Formula; Space group; System; Functional; Result; experimental value
MgCu2Se2; No. 166; -; r2SCAN+D3(BJ)-ATM; calculated smallest direct gap 0.827 eV; -
Y3ScC2Se2; P3m1; -; HSE06; calculated smallest direct gap 1.066 eV; -
ordered Cd0.6Zn0.4S; No. 5; (1 0 0) slab, t_film = 13.4 Å; HISS; calculated smallest direct gap 2.590 eV; -
Ba2SrSeO6; No. 225; (1 1 0) slab, t_film = 11.8 Å; HSE06; calculated smallest direct gap 3.171 eV; -
Mg3SSe2; No. 71; (1 0 0) slab, t_film = 9.5 Å; HISS; calculated smallest direct gap 2.329 eV; -
LiInS2; Pna21; (100) surface, 6.9 Å film; MVS; calculated smallest direct gap 2.750 eV; bulk LiInS2 (orthorhombic wurtzite-type (beta-NaFeO2 type), Pna21): band gap = 3.57 eV (single crystal, 300 K, optical absorption edge)
SnHgS2; No. 2; (0 0 1) slab, t_film = 9.2 Å; HSE06; calculated smallest direct gap 1.325 eV; -
rutile MgF2; P42/mnm; (100) surface, 13.9 Å film; PBEsol; calculated smallest direct gap 6.607 eV; bulk MgF2 (P42/mnm): band gap = 12.4 eV (reflectance)
MgSnSi2O6; No. 146; -; HSEsol; "calculated smallest direct gap 4.210 eV; hole mass (harmonic mean over directions) 1.331 m_e"; -
BaAl2S4; No. 125; (1 0 0) slab, t_film = 15.3 Å; HISS+SOC; calculated smallest direct gap 5.019 eV; bulk BaAl2S4 (cubic, Pa-3): band gap = 4.1 eV
KTlSe3; No. 36; (1 1 0) slab, t_film = 12.0 Å; HSE06; calculated smallest direct gap 1.731 eV; -
ordered AlP0.75As0.25; No. 156; (11-20) slab, t_film = 9.7 Å; MS-PBEl; calculated smallest direct gap 2.130 eV; -
PbVAsO6; No. 149; (11-20) slab, t_film = 5.0 Å; r2SCAN; calculated smallest direct gap 2.870 eV; -
Cd2Hg2SSe3; No. 156; (11-20) slab, t_film = 6.4 Å; HISS; calculated smallest direct gap 2.610 eV; -
NbPo2H; No. 160; 2D sheet, 2 ML; rev-vdW-DF2; calculated smallest direct gap 1.338 eV; -
ScBi2SbSe6; No. 8; -; HSE06+D3; "calculated smallest direct gap 1.651 eV; hole mass (harmonic mean over directions) 0.677 m_e"; -
ordered Ga0.2Al0.8As; No. 119; (1 0 0) slab, t_film = 8.0 Å; PBEsol; calculated smallest direct gap 1.519 eV; -
BaRhO6I; No. 149; (11-20) slab, t_film = 7.9 Å; mBEEF; calculated smallest direct gap 1.207 eV; -
γ-TeO2; -; (1 0 0) slab, t_film = 10.7 Å; HSE06; calculated smallest direct gap 4.059 eV; bulk TeO2 (alpha-TeO2 (paratellurite), P41212): smallest direct gap = 3.79 eV (powder, diffuse reflectance spectroscopy)
scheelite-type KTcO4; -; (0 0 1) slab, t_film = 12.6 Å; r2SCAN; calculated smallest direct gap 3.739 eV; -
Ga3N2P; No. 36; -; LDA; calculated smallest direct gap 1.851 eV; -
HfSe2; R-3m; sheet, 1 layer; HSE12; calculated smallest direct gap 2.545 eV; bulk HfSe2 (1T, P-3m1): smallest direct gap = 2.02 eV (reflectivity)
ordered Hg0.5Zn0.5S; No. 33; (0 1 0) slab, t_film = 15.9 Å; HISS; calculated smallest direct gap 2.573 eV; -
AgInS2; Pna21; (100) surface, 7.0 Å film; HSE06; calculated smallest direct gap 2.142 eV; bulk AgInS2 (Pna21): band gap = 1.94 eV (powder, diffuse reflectance)
K2ZnF4; I4/mmm; (001) surface, 13.0 Å film; HSE06; calculated smallest direct gap 7.369 eV; -
InGa4AsSb4; Cm; (010) surface, 6.5 Å film; HSE06; calculated smallest direct gap 0.944 eV; -
KScSeTe; No. 160; (11-20) slab, t_film = 6.1 Å; HSE06; calculated smallest direct gap 1.929 eV; -
InGaPAs; No. 25; (0 1 0) slab, t_film = 18.3 Å; PBEsol; calculated smallest direct gap 0.639 eV; -
LaCu2InO4; No. 164; (11-20) slab, t_film = 7.2 Å; HSE06; calculated smallest direct gap 1.961 eV; -
Pt2S3Se; Cm; sheet, 1 layer; HSE06+D3; calculated smallest direct gap 2.618 eV; -
K5H4F; Immm; (100) surface, 5.9 Å film; HSE06; calculated smallest direct gap 3.502 eV; -
HfSn2S2Se4; No. 12; 2D sheet, 2 ML; HSE06+D3; calculated smallest direct gap 1.592 eV; -